First-principles data

Ga3Ni2 (P-3m1, #164); DFT-PBEsol; resistivity from phonons at 300 K (in the basal plane) 6.405 μΩ cm; resistivity from phonons at 300 K (along c) 9.241 μΩ cm; electron-phonon coupling constant λ 0.177; electrons' mean free path at 300 K 19.38 nm
rock-salt LaTe (Fm-3m), -4.5% biaxial strain in the (111) plane, other dimensions held; DFT (r2SCAN); resistivity from phonons at 300 K (in the basal plane) 20.19 μΩ cm; resistivity from phonons at 300 K (along c) 19.98 μΩ cm; electron-phonon coupling constant λ 0.384; electrons' mean free path at 300 K 7.082 nm; vs experiment: unstrained LaTe (NaCl type, Fm-3m): resistivity = 50 μΩ cm
TiW2 (P-3m1, #164); DFT (r2SCAN); resistivity from phonons at 300 K (in the basal plane) 15.20 μΩ cm; resistivity from phonons at 300 K (along c) 16.20 μΩ cm; electron-phonon coupling constant λ 0.449; electrons' mean free path at 300 K 5.519 nm
GaZr2 (I4/mcm, #140); DFT-PBEsol; resistivity from phonons at 300 K (in the basal plane) 49.14 μΩ cm; resistivity from phonons at 300 K (along c) 26.29 μΩ cm; electron-phonon coupling constant λ 0.524; electrons' mean free path at 300 K 3.480 nm
kotulskite (palladium monotelluride) (P6_3/mmc, #194); DFT (r2SCAN); resistivity from phonons at 300 K (in the basal plane) 32.36 μΩ cm; resistivity from phonons at 300 K (along c) 21.12 μΩ cm; electron-phonon coupling constant λ 0.745; vs experiment: resistivity = 61.7 μΩ cm (NiAs-type hexagonal, single crystal, 300 K, four-probe resistivity), electron–phonon coupling constant = 0.7 (polycrystal, by McMillan's formula, McMillan formula from Tc and a Debye temperature of 200 K)
CHfNNb (I4_1md, #109), at the lattice parameters of TiNbCN; DFT-PBEsol; resistivity from phonons at 300 K (in the basal plane) 12.22 μΩ cm; resistivity from phonons at 300 K (along c) 34.05 μΩ cm; electron-phonon coupling constant λ 0.617; electrons' mean free path at 300 K 5.670 nm
delta′-niobium mononitride (P6_3/mmc, #194); DFT-PBEsol; resistivity from phonons at 300 K (in the basal plane) 15.82 μΩ cm; resistivity from phonons at 300 K (along c) 12.92 μΩ cm; electron-phonon coupling constant λ 0.187; electrons' mean free path at 300 K 15.46 nm; vs experiment: NbN (Fm-3m): electron–phonon coupling constant = 0.906 (by McMillan's formula); NbN (fcc, Fm-3m): resistivity = 78 μΩ cm; NbN (phase not stated): resistivity = 58 μΩ cm
yttrium nickel borocarbide (I4/mmm, #139); DFT-PBEsol; resistivity from phonons at 300 K (in the basal plane) 26.38 μΩ cm; resistivity from phonons at 300 K (along c) 37.49 μΩ cm; electron-phonon coupling constant λ 0.588; electrons' mean free path at 300 K 4.267 nm; vs experiment: resistivity = 36 μΩ cm (single crystal, 300 K), resistivity = 50 μΩ cm (polycrystal, 300 K, four-probe)
tetragonal hafnium(II) hydride, under biaxial strain of +0.8% in the (001) plane; DFT-PBEsol; resistivity from phonons at 300 K (in the basal plane) 10.93 μΩ cm; resistivity from phonons at 300 K (along c) 10.96 μΩ cm; electron-phonon coupling constant λ 0.188; electrons' mean free path at 300 K 18.76 nm
D022 titanium trialuminide (I4/mmm, #139), under 3 GPa pressure; DFT (r2SCAN); resistivity from phonons at 300 K (in the basal plane) 8.596 μΩ cm; resistivity from phonons at 300 K (along c) 9.338 μΩ cm; electron-phonon coupling constant λ 0.162; electrons' mean free path at 300 K 17.05 nm; vs experiment: TiAl3 (I4/mmm): resistivity = 20 μΩ cm (film, approximate value)
rocksalt titanium mononitride (Fm-3m, #225), under uniaxial strain of +2.4% in the [111] direction, other dimensions fixed; DFT (r2SCAN); resistivity from phonons at 300 K (in the basal plane) 19.15 μΩ cm; resistivity from phonons at 300 K (along c) 20.12 μΩ cm; electron-phonon coupling constant λ 0.822; electrons' mean free path at 300 K 3.271 nm; vs experiment: unstrained TiN (rock-salt, Fm-3m): resistivity = 25 μΩ cm
AgAl (P6_3/mmc, #194); DFT-PBEsol (remark: doubtful); resistivity from phonons at 300 K (in the basal plane) 9.525 μΩ cm; resistivity from phonons at 300 K (along c) 10.02 μΩ cm; electron-phonon coupling constant λ 0.458
BCHf2 (R-3m, #166); DFT-PBEsol; resistivity from phonons at 300 K (in the basal plane) 8.065 μΩ cm; resistivity from phonons at 300 K (along c) 15.36 μΩ cm; electron-phonon coupling constant λ 0.320; electrons' mean free path at 300 K 12.24 nm
C2TaZr (P4/mmm, #123); DFT-PBEsol; resistivity from phonons at 300 K (in the basal plane) 18.24 μΩ cm; resistivity from phonons at 300 K (along c) 13.99 μΩ cm; electron-phonon coupling constant λ 0.578; electrons' mean free path at 300 K 6.443 nm
NiAs-type scandium monotelluride; DFT-PBEsol; resistivity from phonons at 300 K (in the basal plane) 57.16 μΩ cm; resistivity from phonons at 300 K (along c) 36.68 μΩ cm; electron-phonon coupling constant λ 0.381; electrons' mean free path at 300 K 3.996 nm
niobium subcarbide (P-3m1, #164); DFT (r2SCAN); resistivity from phonons at 300 K (in the basal plane) 24.39 μΩ cm; resistivity from phonons at 300 K (along c) 20.33 μΩ cm; electron-phonon coupling constant λ 0.206; electrons' mean free path at 300 K 13.03 nm; vs experiment: Nb2C (hcp, P63/mmc): resistivity = 65 μΩ cm (298 K)